First-principles data

r²SCAN predicts that Co$_2$NPV$_3$ (space group P3m1) has a modulus of rigidity of 53 GPa and a modulus of elasticity of 144 GPa.
r²SCAN gives P$_2$SSc$_3$ (space group P6$_3$/mmc) a modulus of rigidity of 70 GPa and a modulus of elasticity of 171 GPa.
r²SCAN gives CaSn4 (space group Cmcm) a modulus of rigidity of 15 GPa and a modulus of elasticity of 40 GPa.
GGA-PBEsol gives cobalt monogermanide (space group P-62m) a modulus of rigidity of 99 GPa and a modulus of elasticity of 251 GPa.
r²SCAN gives CHfN$_3$NbTaTi (space group Pmmm) a modulus of rigidity of 186 GPa and a modulus of elasticity of 464 GPa.
r²SCAN predicts that Cr$_6$GaGe$_5$Tm (space group Pm) has a modulus of rigidity of 84 GPa and a modulus of elasticity of 193 GPa.
r²SCAN gives AlTiN2 (space group R-3m) a modulus of rigidity of 209 GPa and a modulus of elasticity of 502 GPa. In the lab, Ti0.5Al0.5N (alloy) shows a Young's modulus of 450 GPa (film, sputtered coating, approximate value, residual stress -1.5 GPa).
r²SCAN predicts that BaSr4O5 (space group C2/m) has a modulus of rigidity of 53 GPa and a modulus of elasticity of 132 GPa.
r2SCAN+U predicts that AlF$_2$O$_6$V$_3$ (space group Cm) has a modulus of rigidity of 61 GPa and a modulus of elasticity of 162 GPa.
r2SCAN+rVV10 predicts that SnSr$_3$Te$_4$ (space group Pm-3m) has a modulus of rigidity of 23 GPa and a modulus of elasticity of 57 GPa.
r²SCAN gives Fe$_3$Mn$_3$Si$_2$ (space group R3m) a modulus of rigidity of 44 GPa and a modulus of elasticity of 120 GPa.
r²SCAN predicts that Pd$_3$Se$_4$Zn (space group P-43n) has a modulus of rigidity of 30 GPa and a modulus of elasticity of 81 GPa.
r2SCAN+rVV10 gives BiTe$_2$ (space group C2/m) a modulus of rigidity of 13 GPa and a modulus of elasticity of 33 GPa.
r²SCAN predicts that AgO$_4$Ru (space group I4$_1$/a) has a modulus of rigidity of 19 GPa and a modulus of elasticity of 52 GPa.
r²SCAN gives ErZr3Ru4 (space group Im-3m) a modulus of rigidity of 84 GPa and a modulus of elasticity of 218 GPa.
optB86b-vdW gives (SF3)(BF4) (space group R3) a modulus of rigidity of 3.1 GPa and a modulus of elasticity of 8.2 GPa.
r2SCAN+D4 predicts that C$_3$S$_2$Ta$_4$ (space group P-3m1) has a modulus of rigidity of 67 GPa and a modulus of elasticity of 166 GPa.
r²SCAN predicts that Rh$_2$Se$_4$Zn (space group Fd-3m) has a modulus of rigidity of 39 GPa and a modulus of elasticity of 104 GPa.
r2SCAN+rVV10 predicts that Al10As4S9 (space group R3) has a modulus of rigidity of 30 GPa and a modulus of elasticity of 74 GPa.
r2SCAN+D4 gives BiScTe3 (space group C2/c) a modulus of rigidity of 18 GPa and a modulus of elasticity of 44 GPa.
r2SCAN+rVV10 predicts that InSbSe3 (space group Pnma) has a modulus of rigidity of 14 GPa and a modulus of elasticity of 37 GPa.
r2SCAN+rVV10 gives Be$_2$C$_2$Si (space group Ibca) a modulus of rigidity of 184 GPa and a modulus of elasticity of 424 GPa.
r2SCAN+rVV10 predicts that La$_8$Mg$_2$P$_3$S$_6$ (space group R-3m) has a modulus of rigidity of 46 GPa and a modulus of elasticity of 116 GPa.
r²SCAN predicts that NbW$_3$ (space group Pm-3n) has a modulus of rigidity of 90 GPa and a modulus of elasticity of 244 GPa.
r²SCAN predicts that In2Ga3O6N (space group Imm2) has a modulus of rigidity of 55 GPa and a modulus of elasticity of 138 GPa.
r2SCAN+U gives InMoO$_3$ (space group R-3) a modulus of rigidity of 62 GPa and a modulus of elasticity of 169 GPa.
r²SCAN predicts that InLiO$_6$Ti$_2$ (space group Pmc2$_1$) has a modulus of rigidity of 84 GPa and a modulus of elasticity of 217 GPa.
r2SCAN+rVV10 predicts that SrSb2Te4 (space group R-3m) has a modulus of rigidity of 20 GPa and a modulus of elasticity of 49 GPa.
r²SCAN gives alpha-magnesium bismuthide a modulus of rigidity of 17 GPa and a modulus of elasticity of 45 GPa. In the lab, it shows a shear modulus of 13.4 GPa (resonant ultrasound spectroscopy) and a Young's modulus of 36 GPa (by resonant ultrasound spectroscopy).
r2SCAN+rVV10 gives BClF$_8$ (space group Amm2) a modulus of rigidity of 11 GPa and a modulus of elasticity of 27 GPa.
r²SCAN gives BeCN$_2$ (space group Pna2$_1$) a modulus of rigidity of 309 GPa and a modulus of elasticity of 705 GPa.
r²SCAN gives CrMnSi$_4$ (space group P6$_2$22) a modulus of rigidity of 149 GPa and a modulus of elasticity of 357 GPa.